AlB2-type zirconium boride was studied in PET-OMat-S (machine-learned potential), where its cell volume per atom equals 10.3 Å^3/atom. Experimentally, it has a volume of 10.18 Å³/atom (diffraction).
Within SG4, monoclinic Hg2SnGeAs2P2 (C2, no. 5) ((1,1) superlattice) is found to have a cell volume per atom of 24.9 Å^3/atom.
hcp aluminium was studied in DFT-r2SCAN, where its cell volume per atom equals 16.0 Å^3/atom. Measurements on Al (Fm-3m) find a volume of 16.41 Å³/atom (diffraction).
orthorhombic FeNiZn4CdAg (Pmmm, no. 47) ((1,1) superlattice) was studied in DFT-PBEsol, where its cell volume per atom equals 13.9 Å^3/atom.
Within DFT-PBEsol, Zr2CoNiGe2 (Pmc21) (1 + 1 superlattice) is found to have a cell volume per atom of 15.1 Å^3/atom.
rhombohedral ScInTe2 (R3m, no. 160) was studied in PET-OMat-S (machine-learned potential), where its cell volume per atom equals 31.4 Å^3/atom.
Within DFT-r2SCAN, tetragonal LaCoCuSi2 (P4/nmm, no. 129) is found to have a cell volume per atom of 16.4 Å^3/atom.
Within PET-OMat-S (machine-learned potential), cubic CrCu3 (Pm-3m, no. 221) (remark: not the ground state) is found to have a cell volume per atom of 12.7 Å^3/atom.
cubic TaMo3 (Fm-3m, no. 225) was studied in EAM (force field), where its cell volume per atom equals 16.1 Å^3/atom.
trigonal CdZn2Bi2 (P-3m1, no. 164) was studied in DFT-r2SCAN, where its cell volume per atom equals 26.0 Å^3/atom.
tetragonal ScTiGe (P4/nmm, no. 129) was studied in DFT-r2SCAN, where its cell volume per atom equals 18.6 Å^3/atom.
Within BLYP, gamma titanium monoaluminide is found to have a cell volume per atom of 16.7 Å^3/atom.
Within DFT-r2SCAN, trigonal Cs3RbK2BiAs (P3m1, no. 156) ((1,1) superlattice) is found to have a cell volume per atom of 48.2 Å^3/atom.
orthorhombic NbNi (Pmma, no. 51) was studied in DFT-PBEsol, where its cell volume per atom equals 13.8 Å^3/atom.
Within DFT-PBEsol, PtCoO2 (R-3m) is found to have a cell volume per atom of 10.1 Å^3/atom.
Within DFT-PBEsol, tetragonal SmMnGa (P4/nmm, no. 129) is found to have a cell volume per atom of 20.2 Å^3/atom.